DFT results

We ran LDA on zinc silicon nitride (ZnSiN2) in P-6m2, no. 187 and found that its volume is 11.1 Å³/atom. When ScFe2 (Fd-3m) is measured, the volume is 14.53 Å³/atom (diffraction). We ran PET-OMat-S (machine-learned potential) on C14 ScFe2 in P63/mmc, no. 194 and found that its volume is 14.1 Å³/atom. When PtAuSnGe7 in P1, no. 1 is calculated with PET-MAD-S 1.6 (machine-learned potential), the volume is 19.2 Å³/atom. We ran GFN1-xTB (tight binding) on SiGe in Cm and found that its volume is 23.1 Å³/atom.